| Crystal | Symmetry | System | measured | Functional | Remark | Result |
|---|---|---|---|---|---|---|
| Y2Pt2In3 | C2/m | neutral Y vacancy, 28-atom cell | - | r²SCAN | - | electronic density of states near the Fermi level (within about 0.4 eV) 0.546 states/eV per atom |
| La13Zn2 | P-1 | - | - | BLYP | - | electronic density of states near the Fermi level (within about 0.4 eV) 1.472 states/eV per atom |
| Pd2NiCo3FeMn | C2/m, monoclinic | - | - | GGA-PBEsol | - | electronic density of states near the Fermi level (within about 0.4 eV) 1.124 states/eV per atom; spin polarization near E_F -28.08 %; maximum spin magnetic moment on a single atom 3.109 μ_B; mixing enthalpy with respect to C2/m MnFeCo3Ni3 and C2/m MnFeCo3Pd3 11.14 meV/atom |
| Co | Fm-3m, cubic | - | Co (cubic close-packed (fcc), nanocrystalline, Fm-3m): ordered moment 1.8 μB (film, 21.6 nm, for Co, 300 K, SQUID magnetometry) | r²SCAN | - | electronic density of states near the Fermi level (within about 0.4 eV) 0.722 states/eV per atom; spin polarization near E_F -63.64 %; maximum spin magnetic moment on a single atom 1.932 μ_B |
| Zr3HfP4 | Pm-3m, cubic | neutral missing Zr atom (v_Zr), 32 atoms per supercell | - | HSE | - | electronic density of states near the Fermi level (within about 0.4 eV) 0.372 states/eV per atom |
| ZnNi6Hf | P-6m2, hexagonal | - | - | r2SCAN+rVV10 | - | electronic density of states near the Fermi level (within about 0.4 eV) 0.821 states/eV per atom; spin polarization near E_F -31.35 %; maximum spin magnetic moment on a single atom 0.201 μ_B |
| RhIr2 | P4/mmm, tetragonal | neutral antisite Ir on the Rh sublattice (Ir_Rh), 54 atoms per supercell | - | GGA-PBEsol | - | electronic density of states near the Fermi level (within about 0.4 eV) 1.028 states/eV per atom |
| MnIr2Al3 | P4/mmm | Hg substituting for Al (8-fold site), 1 in 12 | - | DFT-LDA | - | electronic density of states near the Fermi level (within about 0.4 eV) 0.444 states/eV per atom; spin polarization near E_F -26.31 %; cell spin magnetic moment 8.382 μ_B; maximum spin magnetic moment on a single atom 2.086 μ_B |
| Np4S3O | Pm-3m, cubic | - | - | GGA-PBEsol | - | electronic density of states near the Fermi level (within about 0.4 eV) 2.543 states/eV per atom; spin polarization near E_F 75.31 %; isotropic shear modulus μ (Hill approximation) 64.88 GPa; E_VRH 163.9 GPa; Γ-point frequency of the computational cell's topmost phonon branch 344.0 cm-1; maximum spin magnetic moment on a single atom 3.192 μ_B |
| gamma-AlTi | P4/mmm, tetragonal | Mn substituting for Al (Mn_Al), substitution level 1/16 | - | HSE | - | electronic density of states near the Fermi level (within about 0.4 eV) 0.589 states/eV per atom |
| AlB2-type MnB2 | P6/mmm | Be substituting for Mn, 1 in 8 | - | HSEsol | doubtful | electronic density of states near the Fermi level (within about 0.4 eV) 0.085 states/eV per atom; spin polarization near E_F -8.42 %; cell spin magnetic moment 4.744 μ_B; maximum spin magnetic moment on a single atom 3.630 μ_B |
| Sc6P2As3Sb | C2/m, monoclinic | Ge substituting for P (Ge_P), substitution level 1/6 | - | r²SCAN | - | electronic density of states near the Fermi level (within about 0.4 eV) 0.173 states/eV per atom |
| epsilon-Fe | - | substitutional Pt dopant (Pt_Fe), substitution level 1/36 | - | GGA-PBEsol | doubtful: it relaxed to a cell whose proportions differ from the given one's by over 8% | electronic density of states near the Fermi level (within about 0.4 eV) 1.222 states/eV per atom; spin polarization near E_F 0.82 %; cell spin magnetic moment 1.487 μ_B; maximum spin magnetic moment on a single atom 1.004 μ_B |
| AlIn2N2As | P3m1, trigonal | - | - | DFT-LDA | - | electronic density of states near the Fermi level (within about 0.4 eV) 0.086 states/eV per atom |
| Au3Y2Ca | P4/mmm, tetragonal | Pt substituting for Au (Pt_Au) (14-fold site), substitution level 1/12 | - | DFT-LDA | - | electronic density of states near the Fermi level (within about 0.4 eV) 0.613 states/eV per atom |
| Ru2CaS5O | Cm, monoclinic | - | - | GGA-PBEsol | - | electronic density of states near the Fermi level (within about 0.4 eV) 0.448 states/eV per atom |